Crystal  Symmetry  System  Functional  Remark  Result  measured
tetragonal YFeIrSi2  I-4m2, tetragonal  Co_Fe center, 1 in 5  LDA  doubtful: it includes the strain energy of another functional's geometry  ΔE_sub -0.25 eV  -
monoclinic ordered GaP0.5Sb0.5  Cm, monoclinic  -  HSE06  -  a-axis length 13.55 Å; unit-cell parameter b 4.100 Å; unit-cell parameter c 7.112 Å; ρ 4.989 g/cc; average nearest-neighbour interatomic distance 2.441 Å; angle β between the conventional lattice vectors a and c 100.0 deg  -
Heusler TiCo2Al  Fm-3m, cubic  -  OFR2  -  D(E) averaged from about 0.4 eV below to about 0.4 eV above E_F 0.398 states/eV per atom; spin polarization near the Fermi level 84.03 %; largest atomic spin magnetic moment 0.646 μ_B  ordered moment 0.35 μB (for Co)
tetragonal Fe4CoAl  P4/mmm, tetragonal  -  BEEF-vdW  -  calculated bandgap energy 0.00 eV  -
tetragonal Zr5Ru4Ni(101) surface  P4/mmm, tetragonal  9.5 Å film  PBEsol  -  electron work function 3.76 eV  -
cubic TiNbVSn(110) surface  F-43m, cubic  4.5 Å film  PBEsol  doubtful  total magnetic moment per atom 0.07 Bohr magnetons per atom  -
tetragonal Ba2Al  I4/mmm, tetragonal  neutral V_Al center, 27-atom cell  PBEsol  -  D(E) averaged from about 0.4 eV below to about 0.4 eV above E_F 0.961 states/eV per atom  -
monoclinic ordered Sn0.125Ge0.5625Si0.3125  Cm, monoclinic  Bi_Ge center (site 2 of 9), 1 in 27  PBEsol  -  ΔE_sub 1.39 eV  -
monoclinic Rb2AgCl7  C2/m, monoclinic  -  r2SCAN  -  orientationally averaged effective hole mass (harmonic average) 2.109 mₑ  -
CsCl-type LaTl  -  neutral B_i center, 32-atom cell, La-rich  PBEsol  -  formation energy E_f 1.28 eV  -
tetragonal TiCoNi2Al4  P4/mmm, tetragonal  Nb_Ti center, 1 in 4  HSE06  -  ΔE_sub 0.37 eV  -
tetragonal Sc2BiO2  I4/mmm, tetragonal  -  r2SCAN  -  cell volume per atom 17.1 A^3/atom  -